Calculated properties

* NbMg$_2$Na$_3$O$_6$ [Fddd]: r2SCAN volume 10.8 Å³ per atom
* AlInMgAs$_2$Te [Cc]: r2SCAN+rVV10 volume 27.6 Å³ per atom
* CuZn14Ga3Al6TaV7N32 [P1]: r2SCAN volume 11.3 Å³ per atom
* Cu$_2$NiCa$_2$ [Cmcm]: r2SCAN volume 20.2 Å³ per atom
* Nb$_{42}$Hf$_7$Ge$_{23}$ [Pm]: r2SCAN volume 17.5 Å³ per atom
* Al$_2$InP$_3$ [Cc]: r2SCAN volume 22.0 Å³ per atom
* Be$_3$Y$_2$Si$_5$ [P$\bar{3}$m1]: r2SCAN volume 17.3 Å³ per atom
* Au$_2$LuCsSb$_2$ [P6$_3$/mmc]: r2SCAN volume 30.2 Å³ per atom
* Bi7Cu8Ga(P2Se6)8 [C2]: HSE06+D3 volume 23.1 Å³ per atom
* NaSiB [P63/mmc]: r2SCAN volume 15.9 Å³ per atom
* In$_3$Se$_4$S [P1]: r2SCAN+rVV10 volume 25.9 Å³ per atom
* MgNi4Sn [F-43m]: r2SCAN volume 13.1 Å³ per atom
* Sn$_2$YLuBaSe [Pmmn]: r2SCAN+rVV10 volume 29.2 Å³ per atom
* LaGdSiO5 [P21/c]: r2SCAN volume 13.8 Å³ per atom
* TiSi$_5$O$_{12}$ [P2]: r2SCAN volume 13.5 Å³ per atom
* CsTa2W7Si18C2N34 [Amm2]: r2SCAN volume 13.5 Å³ per atom
* W3Au2Si6 [Immm]: r2SCAN volume 14.8 Å³ per atom
* Bi$_4$Ni$_3$U$_3$ [I$\bar{4}$3d]: r2SCAN volume 22.5 Å³ per atom
* L12 Sn$_3$La [Pm$\bar{3}$m]: r2SCAN volume 27.7 Å³ per atom [lab value: volume = 27.17 Å³/atom (diffraction)]
* Sn$_7$Ge$_{24}$MoTe$_{32}$ [R3m]: r2SCAN+rVV10 volume 28.4 Å³ per atom
* Na2Cd [P63/mmc]: r2SCAN+rVV10 volume 28.5 Å³ per atom
* Sc$_4$CO$_3$ [Pm$\bar{3}$m]: r2SCAN volume 11.4 Å³ per atom
* Ta2CdC [P-3m1]: PBEsol volume 15.2 Å³ per atom
* NiCr2O4 [P43212]: r2SCAN+U volume 10.3 Å³ per atom [lab value: NiCr2O4 (I41/amd): volume = 10.22 Å³/atom (200 K, diffraction)]
* NiRh2S4 [Fd-3m]: r2SCAN volume 16.2 Å³ per atom
* Zn$_{27}$Se$_{26}$ [F$\bar{4}$3m]: r2SCAN volume 22.7 Å³ per atom
* Sr2ZnNiO5 [P-62m]: r2SCAN+U volume 13.3 Å³ per atom
* Ta$_2$Te$_3$Se [Cm]: r2SCAN+D4 volume 25.9 Å³ per atom
* Ti$_3$Si$_{21}$N$_{32}$ [P$\bar{6}$]: HSE06 volume 10.8 Å³ per atom
* BiAs3O6 [P-1]: r2SCAN+rVV10 volume 15.3 Å³ per atom
* BiMn$_5$ [P4/nmm]: r2SCAN volume 19.7 Å³ per atom
* Zr$_6$GeTa$_2$O$_{18}$ [C2/c]: r2SCAN volume 12.1 Å³ per atom